First-principles data

When CaZn2Sb2 in P-3m1 is calculated with PBEsol, the density is 5.537 g/cm³, the mean distance to the nearest neighbour is 2.776 Å, the lattice constant a is 4.419 Å, the lattice constant c is 7.348 Å and the mean distance from the Sb site to its 4 nearest neighbours is 2.699 Å. Measurements on it find a = 4.441, c = 7.464 Å (diffraction).
When the tantalum molybdenum carbide TaMoC₂ in P3̄m1 is calculated with PBE, the density is 11.22 g/cm³, the mean distance to the nearest neighbour is 2.233 Å, the lattice constant a is 3.006 Å, the lattice constant c is 5.691 Å and the mean distance from the Mo site to its 6 nearest neighbours is 2.221 Å.
We ran PBE+D3(BJ) on PbCdSeTe in R3m and found that its density is 6.195 g/cm³, its mean distance to the nearest neighbour is 2.809 Å, its lattice constant a is 4.516 Å and its lattice constant c is 23.96 Å.
We ran PBEsol on Li2IrO3 in C2/m and found that its density is 5.522 g/cm³, its mean distance to the nearest neighbour is 1.875 Å, its lattice constant a is 9.893 Å, its lattice constant b is 5.974 Å, its lattice constant c is 5.249 Å and its β of the conventional cell is 99.89 °.
We ran PBE on MnNiZnSn in P4mm and found that its density is 8.164 g/cm³, its mean distance to the nearest neighbour is 2.621 Å, its lattice constant a is 3.050 Å, its lattice constant c is 6.512 Å and its mean distance from the Mn site to its 13 nearest neighbours is 2.873 Å.
When Au2PdSn3 in R-3c is calculated with PBEsol, the density is 11.08 g/cm³, the mean distance to the nearest neighbour is 2.766 Å, the lattice constant a is 7.281 Å, the lattice constant c is 16.78 Å and the mean distance from the Pd site to its 8 nearest neighbours is 2.781 Å.
We ran PBE+D3(BJ) on TiMoS₂Se₂ in P3m1 and found that its density is 5.335 g/cm³, its mean distance to the nearest neighbour is 2.451 Å, its lattice constant a is 3.286 Å, its lattice constant c is 12.18 Å and its mean distance from the Ti site to its 6 nearest neighbours is 2.471 Å.
When face-centered cubic cadmium is calculated with PBEsol, the density is 8.912 g/cm³, the mean distance to the nearest neighbour is 3.094 Å, the lattice constant a is 4.376 Å and the mean distance from the Cd site to its 12 nearest neighbours is 3.094 Å. Experimentally, Cd (γ) has a density of 8650 kg/m³, or 8.65 g/cm³.
When WSeTe in P6̄m2 is calculated with rev-vdW-DF2, the density is 9.429 g/cm³, the mean distance to the nearest neighbour is 2.644 Å, the lattice constant a is 3.415 Å, the lattice constant c is 13.62 Å and the mean distance from the W site to its 6 nearest neighbours is 2.644 Å.
We ran PBEsol on CoMnSSe in R3m and found that its density is 6.434 g/cm³, its mean distance to the nearest neighbour is 2.347 Å, its lattice constant a is 3.473 Å, its lattice constant c is 33.34 Å and its mean distance from the Co site to its 6 nearest neighbours is 2.418 Å.
When intermetallic Hf₅Nb₃ in Pm is calculated with LDA, the density is 12.49 g/cm³, the mean distance to the nearest neighbour is 2.782 Å, the lattice constant a is 5.416 Å, the lattice constant b is 2.924 Å, the lattice constant c is 9.834 Å and the β of the conventional cell is 91.67 °.
We ran PBEsol on tetragonal SiS2 in I-42d and found that its density is 2.349 g/cm³, its mean distance to the nearest neighbour is 2.145 Å, its lattice constant a is 5.499 Å, its lattice constant c is 8.621 Å and its mean distance from the Si site to its 4 nearest neighbours is 2.145 Å. In the lab, it shows a = 5.42, c = 8.718 Å (X-ray diffraction). In the lab, SiS2 (Ibam) shows a density of 2020 kg/m³, or 2.02 g/cm³ (298 K).
When the sodium silver oxide NaAgO in P4̄3m is calculated with PBEsol, the density is 5.601 g/cm³, the mean distance to the nearest neighbour is 2.382 Å and the lattice constant a is 5.584 Å.
We ran PBEsol on B3 aluminum phosphide (biaxially strained by +0.5% in the (110) plane) and found that its density is 2.335 g/cm³, its mean distance to the nearest neighbour is 2.372 Å, its shortest distance from P to its first shell of neighbours is 2.372 Å, its longest distance from P to its first shell of neighbours is 2.377 Å and its strain normal to the (110) plane is -0.324 %. Experimentally, unstrained AlP (cubic, F-43m) has a density of 2.4 g/cm³ (300 K).
We ran PBEsol on the barium titanium lead oxide Ba₃Ti₂PbO₉ in Cmmm and found that its density is 7.007 g/cm³, its mean distance to the nearest neighbour is 2.147 Å, its lattice constant a is 5.752 Å, its lattice constant b is 17.27 Å, its lattice constant c is 4.097 Å and its mean distance from the Pb site to its 6 nearest neighbours is 2.124 Å.
When Al4C2Sn in R3m is calculated with PBE, the density is 3.783 g/cm³, the mean distance to the nearest neighbour is 2.164 Å, the lattice constant a is 3.267 Å, the lattice constant c is 35.72 Å and the mean distance from the Sn site to its 4 nearest neighbours is 3.144 Å.